LaAuCuGa (space group R3m)
functional: HSE06 hybrid DFT
density of states within about 0.2 eV of the Fermi level: 0.452 states/eV per atom
mean Fermi velocity: 5.196 10⁵ m/s

cubic Sn3AuN (space group Pm-3m)
functional: r²SCAN+SOC
theoretical band gap: 0.00 eV

tetragonal BaMgAl3 (space group I-4m2), +1% uniaxial strain along [100]
functional: MS-PBEl
volume: 25.5 Å³ per atom

tetragonal AgIn5Se8 (space group P-42m)
functional: M05-2X
theoretical band gap: 3.62 eV
measured: band gap 1.1 eV (polycrystal, UV-vis absorption edge)

Heusler ScCu2In (space group Fm-3m)
functional: r2SCAN meta-GGA
volume: 16.1 Å³ per atom
measured: volume 16.09 Å³/atom (diffraction)

cubic perovskite BaOsO3, at 4 GPa
functional: DFT (PBEsol)
volume: 12.5 Å³ per atom

Sc2In2O (space group R-3m)
functional: DFT (PBEsol)
resistivity times mean free path, ρλ (in the basal plane): 10.88 10⁻¹⁶ Ω m²
resistivity times mean free path, ρλ (along c): 30.68 10⁻¹⁶ Ω m²
Poisson's ratio (Hill average): 0.293
longitudinal speed of sound in a polycrystal: 4.919 km/s
transverse speed of sound in a polycrystal: 2.661 km/s
elastic Debye temperature: 335.9 K

rhombohedral GaB4N4P (space group R3m)
functional: DFT-LDA
density of states within about 0.2 eV of the Fermi level: 0.029 states/eV per atom

trigonal Sn6STe5 (space group P-3m1)
functional: r²SCAN+rVV10+SOC
volume: 30.3 Å³ per atom

orthorhombic BaHgZn2Ga (space group Imm2), at 2 GPa
functional: r2SCAN meta-GGA
density of states within about 0.2 eV of the Fermi level: 0.508 states/eV per atom

trigonal BaYPd2Ga2 (space group P-3m1)
functional: DFT (PBEsol)
remark: without LO-TO splitting
highest zone-center phonon frequency: 192 cm⁻¹

orthorhombic BaSr5Si2O10 (space group Fmm2), -3.6% biaxial strain in the (001) plane
functional: rigid-ion Morse (force field)
energy relative to the unstrained cell: 16.88 meV/atom
mean in-plane stress, positive in tension: -4.779 GPa

tetragonal Pb2Fe2OS2F2 (space group I4/mmm)
functional: r2SCAN meta-GGA
formation energy: -1.38 eV per atom

rhombohedral LaPt4Al3 (space group R-3m), +2.25% biaxial strain in the (11-20) plane, other dimensions held
functional: HSE06 hybrid DFT
remark: without LO-TO splitting
highest zone-center phonon frequency: 343 cm⁻¹

alpha′-CoFe, +1.2% biaxial strain in the (110) plane
functional: HISS
volume: 12.0 Å³ per atom
measured: unstrained CoFe (Pm-3m): volume 11.66 Å³/atom (diffraction)

Lu3CuO6 (space group P-1), +2% uniaxial strain along [100]
functional: DFT (PBEsol)
volume: 12.1 Å³ per atom